Calculated properties

When PtSnZr₂Te₈ (P3m1, trigonal) is calculated with r2SCAN+D3(BJ), the ΔEf is -0.7 eV per atom.

We ran r2SCAN on GaScSb₂S₆ (Pm, monoclinic) (remark: doubtful: it relaxed to a cell whose proportions differ from the given one's by over 8%) and found that its calculated minimum direct energy gap is 1.671 eV.

We ran PET-OMat-S (machine-learned potential) on PbV₅ (Cmmm, orthorhombic) and found that its lowest zone-centre optic mode frequency (negative when imaginary) is 89.91 cm-1.

When YMg₆Ca (P6̄m2, hexagonal) is calculated with PBEsol (remark: without LO-TO splitting), the top zone-centre optical mode is 243 cm-1.

When HgMn₅S₂Te₄ (P3m1, trigonal) is calculated with r2SCAN (remark: not the ground state), the maximum spin magnetic moment on a single atom is 4.609 μ_B.

We ran r2SCAN on In2Al5As6Sb (R3m) and found that its lattice parameter along the a axis is 4.137 Å, its cell parameter along the c axis is 71.48 Å, its crystal density is 4.399 g cm⁻³ and its mean nearest-neighbour (NN) spacing is 2.504 Å.

We ran HSE06 on PtTiSi (F4̄3m, cubic) (+1% biaxial strain in the (001) plane) and found that its calculated energy band gap is 1.5 eV.

When Pb4ZnS3Se2 (I4mm) is calculated with HSE06, the crystal density is 7.209 g cm⁻³, the mean nearest-neighbour (NN) spacing is 2.653 Å, the lattice parameter along the a axis is 4.222 Å, the cell parameter along the c axis is 29.67 Å and the mean distance between the zinc site and the 6 closest atoms is 2.805 Å.

When Ba2Sr2ZnCd (Amm2) is calculated with PET-MAD-S 1.6 (machine-learned potential), the bulk modulus B is 16 GPa.

We ran r2SCAN on Cu₄SrSb₂ (R3̄m, rhombohedral) and found that its density of states within about 0.2 eV of the Fermi energy is 0.266 states/eV per atom.

We ran LDA on In2NiCu (P4/mmm) and found that its density of states within about 0.2 eV of the Fermi energy is 0.259 states/eV per atom and its average Fermi velocity is 9.823 10⁵ m/s.

When Ba₄Ge₂SeS₇ (P1, triclinic) is calculated with r2SCAN, the mean electronic dielectric constant ε∞ is 4.686 and the long-wavelength refractive index n∞ averaged over polarisation directions is 2.165.

We ran MACE-MPA-0 (machine-learned potential) on ordered Ni₃Te₁.₅Se₀.₅ (R3, rhombohedral) (remark: without LO-TO splitting) and found that its top zone-centre optical mode is 229 cm-1.

Measurements on In2Ba2O5 (Ima2) find an optical gap of 2.94 eV (at an unstated temperature, by diffuse reflectance spectroscopy, on a polycrystal). We ran DD-PBE0+SOC on orthorhombic In₂Ba₂O₅ (+2% biaxial strain in the (001) plane, other dimensions held) and found that its calculated energy band gap is 2.7 eV.

We ran PBEsol on HfRhBi (F-43m) and found that its average electron effective mass is 0.12 mₑ.

We ran r2SCAN+rVV10 on Ba₂CoI₆ (C2/m, monoclinic) and found that its hole effective mass (harmonic mean over directions) is 1.440 mₑ and its maximum spin magnetic moment on a single atom is 2.565 μ_B.

We ran PBEsol on ScCo2Al (Fm-3m) (on the lattice of ScCo2Sn) (remark: without LO-TO splitting) and found that its top zone-centre optical mode is 276 cm-1.

When TlBiTe2 (R3m) is calculated with r2SCAN, the calculated energy band gap is 0.8 eV.

We ran PET-MAD-S 1.6 (machine-learned potential) on Ir₃Mo (P6₃/mmc, hexagonal) (+1.2% biaxial strain in the (11-20) plane) and found that its lowest zone-centre optic mode frequency (negative when imaginary) is 87.05 cm-1.

When Sr2ZrPdO6 (Fm-3m) is calculated with r2SCAN, the ΔEf is -2.6 eV per atom.

When ordered Rb₂S₀.₅Se₀.₅ (P4/mmm, tetragonal) is calculated with HSE03+SOC, the volume per atom is 42 Å3/atom.

We ran r2SCAN on AgRb₂AsF₆ (Fm3̄m, cubic) (on the lattice of Rb2NaAsF6) and found that its calculated energy band gap is 2.6 eV.

We ran HSE06 on NiRh₂LaB (P4/mmm, tetragonal) and found that its bulk modulus B is 170 GPa.

When CoNi2 (I4/mmm) (+1% biaxial strain in the (001) plane, other dimensions held) is calculated with r2SCAN, the magnetic moment is 1.1 μ_B/atom.